{"compound": "Ga2Al4P5As", "space_group": "P3m1", "system": "-1.5% biaxial strain in the (0001) plane", "method": "DFT (PBEsol)", "volume [Å³/atom]": 20.3}
{"compound": "CaPbTe₂", "space_group": "P4/mmm, No. 123", "method": "WC", "onset of strong absorption (10 per μm) [eV]": 1.471, "reflectance at 589 nm [%]": 62.50, "refractive index at 589 nm": 4.298, "extinction coefficient at 589 nm": 4.217, "refractive index at 193 nm": 1.075, "extinction coefficient at 193 nm": 1.889}
{"compound": "Li₂SiO₃", "space_group": "Cmc2₁, No. 36", "system": "uniaxially strained by +1.2% along [010]", "method": "AM05", "energy relative to the unstrained cell [meV/atom]": 0.446, "uniaxial stress, positive in tension [GPa]": 1.167}
{"compound": "PbGe3S4", "space_group": "Pmmm", "method": "SevenNet-0 (machine-learned potential)", "formation energy [eV/atom]": -0.22}
{"compound": "Ni₅SnP", "space_group": "P4/mmm, No. 123", "method": "SevenNet-l3i5 (machine-learned potential)", "volume [Å³/atom]": 12.5}
{"compound": "Mg₃MoO₆", "space_group": "C2/m, No. 12", "method": "DFT (PBEsol)", "remark": "doubtful", "hole mass (harmonic mean over directions) [m_e]": 2.831}
{"compound": "ScAl₂GaN₄", "space_group": "Cmmm, No. 65", "method": "RPA@r2SCAN", "formation energy [eV/atom]": -1.19}
{"compound": "Zn₄Be₃S₆Se", "space_group": "R3m, No. 160", "method": "PET-OMat-S (machine-learned potential)", "shear modulus (Hill average) [GPa]": 40.34, "Young's modulus (Hill average) [GPa]": 102.5, "elastic constant C11 [GPa]": 131.9, "elastic constant C12 [GPa]": 46.00, "elastic constant C13 [GPa]": 39.89, "elastic constant C33 [GPa]": 157.2}
{"compound": "wurtzite GaAs", "space_group": "P6₃mc, No. 186", "system": "+3% (112̄0) biaxial strain", "measured": "unstrained GaAs (P63mc): a = 3.989, c = 6.564 Å (powder); unstrained GaAs (zincblende, F-43m): density = 5.32 g/cm³ (300 K)", "method": "HSE06 hybrid DFT", "lattice constant a [Å]": 4.079, "lattice constant c [Å]": 6.791, "density [g/cm³]": 5.018, "mean distance to the nearest neighbour [Å]": 2.476, "shortest distance from Ga to its first shell of neighbours [Å]": 2.476, "longest distance from Ga to its first shell of neighbours [Å]": 2.528}
{"compound": "Pd8TeSe", "space_group": "C2", "system": "+1% biaxial strain in the (001) plane", "method": "HSE06 hybrid DFT", "density of states within about 0.2 eV of the Fermi level [states/eV per atom]": 0.468}
{"compound": "C₅H₈N₄O₄", "space_group": "Cc, No. 9", "system": "pressure: 2 GPa", "method": "r2SCAN+D4", "hole mass (harmonic mean over directions) [m_e]": 2.885}
{"compound": "Ti₂Cd₃", "space_group": "Fdd2, No. 43", "method": "r2SCAN meta-GGA", "net magnetic moment [μB/atom]": 0.58}
{"compound": "Au2AgSn", "space_group": "P4/mmm", "method": "HSE06 hybrid DFT", "elastic constant C13 [GPa]": 91.66, "elastic constant C33 [GPa]": 113.5, "elastic constant C44 [GPa]": 34.59, "Poisson's ratio (Hill average)": 0.425}
{"compound": "TiNi₆Pb", "space_group": "P4/mmm, No. 123", "method": "WC", "theoretical band gap [eV]": 0.00}
{"compound": "Cd₃In", "space_group": "Pm3̄m, No. 221", "system": "+0.8% (001) biaxial strain", "method": "SevenNet-l3i5 (machine-learned potential)", "energy relative to the unstrained cell [meV/atom]": 0.117, "mean in-plane stress, positive in tension [GPa]": 0.098}
{"compound": "WTe2", "space_group": "P-6m2", "system": "-1.5% biaxial strain in the (0001) plane", "measured": "unstrained WTe2 (orthorhombic, Pmn21): density = 9.51 g/cm³", "method": "r2SCAN+rVV10", "lattice constant a [Å]": 3.496, "lattice constant c [Å]": 29.27, "density [g/cm³]": 9.413, "mean distance to the nearest neighbour [Å]": 2.718, "shortest distance from W to its first shell of neighbours [Å]": 2.717, "longest distance from W to its first shell of neighbours [Å]": 2.719}
{"compound": "W3Se3S2Te", "space_group": "Cm", "method": "rev-vdW-DF2", "volume [Å³/atom]": 20.5}
{"compound": "Eu₂MnH₆", "space_group": "P3̄m1, No. 164", "method": "HSE06 hybrid DFT", "remark": "doubtful: it includes the strain energy of another functional's geometry", "formation energy [eV/atom]": -0.35}
{"compound": "TaMn₂S₆", "space_group": "C2/m, No. 12", "system": "ferromagnetic", "method": "r2SCAN+D3(BJ)", "net magnetic moment [μB/atom]": 0.58}
{"compound": "TiV₂W", "space_group": "Immm, No. 71", "system": "-3% (100) biaxial strain", "method": "HSE06 hybrid DFT", "volume [Å³/atom]": 14.2}
{"compound": "Ba2CdH6", "space_group": "I4/mmm", "method": "SevenNet-l3i5 (machine-learned potential)", "lowest optical phonon at the zone centre (negative if imaginary) [cm⁻¹]": -72.86}
{"compound": "Cd₆S₂SeTe₃", "space_group": "P3m1, No. 156", "method": "r2SCAN meta-GGA", "lattice constant a [Å]": 4.426, "lattice constant c [Å]": 21.76, "density [g/cm³]": 5.399, "mean distance to the nearest neighbour [Å]": 2.652}
{"compound": "PtRu₈", "space_group": "I4/mmm, No. 139", "method": "r2SCAN meta-GGA", "density of states within about 0.2 eV of the Fermi level [states/eV per atom]": 1.030}
{"compound": "Ag₂O", "space_group": "R3̄m, No. 166", "system": "biaxially strained by +3.6% in the (0001) plane, cell otherwise fixed", "method": "r2SCAN+rVV10", "density of states within about 0.2 eV of the Fermi level [states/eV per atom]": 0.668}